Simulation summary

r2SCAN+D4 gives PtAl$_2$V$_2$Te$_7$ (P3m1) a volume of 28.0 Å³ per atom. r2SCAN meta-GGA gives Mo$_2$B (Cmcm) a volume of 12.1 Å³ per atom. Experimentally, Mo2B (I4/mcm) has a volume of 12.15 Å³/atom (diffraction). r2SCAN meta-GGA gives Al$_3$B$_5$ (R$\bar{3}$m) a volume of 9.0 Å³ per atom. rev-vdW-DF2 gives TlBiTe$_2$ (R$\bar{3}$m) a volume of 35.2 Å³ per atom. r2SCAN+U gives SrCeCu$_2$O$_4$ (P2/m) a volume of 17.1 Å³ per atom. r2SCAN+rVV10 predicts that InSb has a volume of 34.7 Å³ per atom. When it is measured, the volume is 33.98 Å³/atom (diffraction). r2SCAN meta-GGA predicts that Re$_2$Al$_3$Si (P4mm) has a volume of 13.9 Å³ per atom. r2SCAN+rVV10 predicts that Rb$_9$In$_4$As$_7$ (P$\bar{1}$) has a volume of 34.4 Å³ per atom.